According to PBE+D3(BJ), brucite MgH₂O₂ [P3̄m1, #164] has a hole effective mass (harmonic mean over directions) of 1.296 m_e, a Hill shear modulus of 42.67 GPa, an E_Hill of 102.3 GPa, an elastic stiffness coefficient c11 of 164.3 GPa and an elastic stiffness coefficient c12 of 46.27 GPa. Measurements on it find a shear modulus of 35.8 GPa (Brillouin elastic constants), a C11 of 156.7 GPa (brucite, trigonal, single crystal, 300 K, Brillouin scattering) and a C12 of 44.4 GPa (brucite (CdI2-type, trigonal), single crystal, 300 K, Brillouin spectroscopy). At the WC level, Ca₂AsCl [R3̄m, #166] shows a hole effective mass (harmonic mean over directions) of 0.566 m_e. According to DFT-PBEsol, defect chalcopyrite cadmium gallium sulfide [I4̄, #82] has a hole effective mass (harmonic mean over directions) of 0.471 m_e, a Hill shear modulus of 22.81 GPa, an E_Hill of 57.77 GPa, an elastic stiffness coefficient c11 of 60.14 GPa and an elastic stiffness coefficient c12 of 27.10 GPa. Measurements on it find a hole mass of 0.59 m_e (single crystal, 10 K, analysis of measured exciton spectra). According to DFT (LDA), GaYN₂ [P3m1, #156] (-0.75% biaxial strain in the (11-20) plane) (remark: doubtful) has a hole effective mass (harmonic mean over directions) of 1.789 m_e. At the DFT-PBEsol level, AlBNP [P3m1, #156] (-1% uniaxial strain along [11-20]) shows a hole effective mass (harmonic mean over directions) of 0.392 m_e, a Hill shear modulus of 115.9 GPa, an E_Hill of 284.8 GPa, a strain energy of 1.258 meV/atom and a uniaxial stress (tension positive) of -3.512 GPa. At the PBEsol+D3 level, AlGaN₂ [P3m1, #156] shows a hole effective mass (harmonic mean over directions) of 0.678 m_e. According to rSCAN, InP (indium monophosphide) (at 2 GPa) has a hole effective mass (harmonic mean over directions) of 0.179 m_e. In the lab, InP (F-43m) at ambient pressure shows a hole mass of 0.4 m_e (298 K). According to DFT-PBE, Al3PAs2 [P3m1] has a hole effective mass (harmonic mean over directions) of 0.266 m_e. At the PBE+D4 level, MgO (magnesium monoxide) (+4.5% shear strain between [001] and [110]) shows a hole effective mass (harmonic mean over directions) of 0.868 m_e, a strain energy of 8.718 meV/atom and a τ_shear of 6.623 GPa. According to r2SCAN+D4, B₂PSb [R3m, #160] (-3% uniaxial strain along [0001]) has a hole effective mass (harmonic mean over directions) of 0.238 m_e, a strain energy of 14.11 meV/atom and a uniaxial stress (tension positive) of -10.33 GPa. According to DFT (LDA), cubic potassium zinc trifluoride (remark: doubtful) has a hole effective mass (harmonic mean over directions) of 1.108 m_e. According to rSCAN, ZnCaSe₂ [P3m1, #156] has a hole effective mass (harmonic mean over directions) of 0.704 m_e. According to DFT-PBEsol, BeZnS2 [P3m1] (+1% uniaxial strain along [0001]) has a hole effective mass (harmonic mean over directions) of 0.539 m_e, a Hill shear modulus of 44.76 GPa, an E_Hill of 113.9 GPa, an elastic stiffness coefficient c11 of 141.9 GPa and an elastic stiffness coefficient c12 of 55.76 GPa. According to DFT-PBEsol, Au₃CsTe₂ [P3̄m1, #164] (on the lattice of CsAu3Se2) has a hole effective mass (harmonic mean over directions) of 0.314 m_e. At the DFT-PBEsol level, Al₂GaPAs₂ [P3m1, #156] shows a hole effective mass (harmonic mean over directions) of 0.196 m_e. According to DFT (r2SCAN), zinc-blende carborundum (-0.5% biaxial strain in the (001) plane) has a hole effective mass (harmonic mean over directions) of 0.464 m_e. Measurements on unstrained SiC (3C, F-43m) find a hole mass of 0.45 m_e. According to PBE+D3, Al₃P₂Sb [I4̄m2, #119] (+0.8% biaxial strain in the (001) plane) (remark: doubtful) has a hole effective mass (harmonic mean over directions) of 0.275 m_e. At the DFT-PBEsol level, Al₃P₂As [P3m1, #156] shows a hole effective mass (harmonic mean over directions) of 0.307 m_e, a Hill shear modulus of 43.60 GPa, an E_Hill of 111.1 GPa, an elastic stiffness coefficient c11 of 148.5 GPa and an elastic stiffness coefficient c12 of 52.94 GPa. According to WC, cubic strontium difluoride [Fm3̄m, #225] (+1.5% biaxial strain in the (110) plane) (remark: doubtful) has a hole effective mass (harmonic mean over directions) of 2.161 m_e. At the DFT (LDA) level, alpha-elemental boron (-2.4% biaxial strain in the (10-10) plane, other dimensions held) shows a hole effective mass (harmonic mean over directions) of 0.277 m_e. Measurements on unstrained B (β-rhombohedral, R-3m) find a hole mass of 1.8 m_e. At the DFT (r2SCAN) level, CuAu-ordered AlGaAs₂ [P4̄m2, #115] (-0.8% uniaxial strain along [001]) shows a hole effective mass (harmonic mean over directions) of 0.199 m_e, a strain energy of 0.380 meV/atom and a uniaxial stress (tension positive) of -0.643 GPa. According to DFT (LDA), Ba2Mg4SbAs3 [Cm] has a hole effective mass (harmonic mean over directions) of 0.258 m_e and a formation energy referenced to the P3̄m1 phases of BaMg₂Sb₂ and BaMg₂As₂ of 13.18 meV/atom. According to DFT (LDA), GaScCu₂O₄ [R3̄m, #166] (1 + 1 superlattice) (remark: doubtful) has a hole effective mass (harmonic mean over directions) of 2.049 m_e. At the WC level, Mg₂CaSb₂ [P3̄m1, #164] shows a hole effective mass (harmonic mean over directions) of 0.210 m_e. According to mBJ, antifluorite sodium monoxide (remark: doubtful) has a hole effective mass (harmonic mean over directions) of 3.443 m_e. According to DFT (LDA), AlB2N2P [I-4m2] has a hole effective mass (harmonic mean over directions) of 0.393 m_e. According to DFT (r2SCAN), ZnMgO₂ [P4̄m2, #115] (+0.8% biaxial strain in the (100) plane) has a hole effective mass (harmonic mean over directions) of 0.918 m_e, a strain energy of 1.016 meV/atom and an average in-plane normal stress (+ tensile, − compressive) of 1.849 GPa. At the PW91 level, GaScPAs [P3m1, #156] (remark: doubtful) shows a hole effective mass (harmonic mean over directions) of 0.190 m_e. At the DFT-PBE level, tetragonal PbTiO3 [P4mm] (at 15 GPa) shows a hole effective mass (harmonic mean over directions) of 0.419 m_e. At the DFT (r2SCAN) level, delafossite CuScO2 [R-3m] (remark: doubtful) shows a hole effective mass (harmonic mean over directions) of 0.996 m_e. According to DFT (r2SCAN), fluorite-type strontium dichloride [Fm3̄m, #225] has a hole effective mass (harmonic mean over directions) of 1.101 m_e. At the DFT (LDA) level, 1T-stannic sulfide (-1% biaxial strain in the (0001) plane) shows a hole effective mass (harmonic mean over directions) of 0.813 m_e.